First-principles data

| compound | symmetry | case | method | remark | result | measured |
|---|---|---|---|---|---|---|
| Ge₂Sn₃ZnO₆ | P4mm, tetragonal | P = 1 GPa | r2SCAN+rVV10 | - | hole mass (harmonic mean over directions) 1.419 m_e | - |
| ordered GeSe₀.₅Te₀.₅ | Cm, monoclinic | - | rev-vdW-DF2 | - | bulk modulus 28 GPa | GeSe0.5Te0.5 (alloy, R3m): bulk modulus 43 GPa (synchrotron powder XRD in a diamond anvil cell) |
| AgAlTiO₄ | I4̄, tetragonal | - | MACE-MPA-0 (machine-learned potential) | without LO-TO splitting | highest zone-center phonon frequency 878 cm⁻¹ | - |
| Sn₄PbSi₃ | Amm2, orthorhombic | - | MACE-MPA-0 (machine-learned potential) | - | lowest optical phonon at the zone centre (negative if imaginary) 18.01 cm⁻¹ | - |
| tin disulfide | Fd3̄m, cubic | P = 2 GPa | PET-MAD-S 1.6+D3(BJ) (machine-learned potential) | - | volume 22.2 Å³ per atom | - |
| C₆BrCl₂N₃O₆ | C2, monoclinic | P = 1.5 GPa | r2SCAN+D3(BJ) | - | density 2.208 g/cm³; mean distance to the nearest neighbour 1.364 Å; mean distance from the Br site to its first shell of neighbours 1.864 Å | - |
| Na₂ZnSiTe₄ | I4̄, tetragonal | - | r2SCAN | - | formation energy -0.62 eV per atom | - |
| ordered Cd₀.₅Hg₀.₅S₀.₅Se₀.₅ | R3m, rhombohedral | - | PET-OMat-S (machine-learned potential) | without LO-TO splitting | highest zone-center phonon frequency 256 cm⁻¹ | - |
| Co₄CuIn₃ | P3m1, trigonal | - | SOGGA11 | - | density of states within about 0.2 eV of the Fermi level 1.317 states/eV per atom; spin polarisation near the Fermi level -64.01 %; largest spin moment on one atom 1.670 μB | - |
| HfPo | P6₃/mmc, hexagonal | - | r2SCAN+SOC | - | density of states within about 0.2 eV of the Fermi level 0.299 states/eV per atom | - |
| ordered AlTe₀.₂₅Se₀.₅S₀.₂₅ | P3m1, trigonal | - | SevenNet-l3i5+D3(BJ) (machine-learned potential) | - | bulk modulus 23 GPa | - |
| CsRb3P2I10 | Pmm2 | - | LDA | - | calculated smallest direct gap 1.725 eV | - |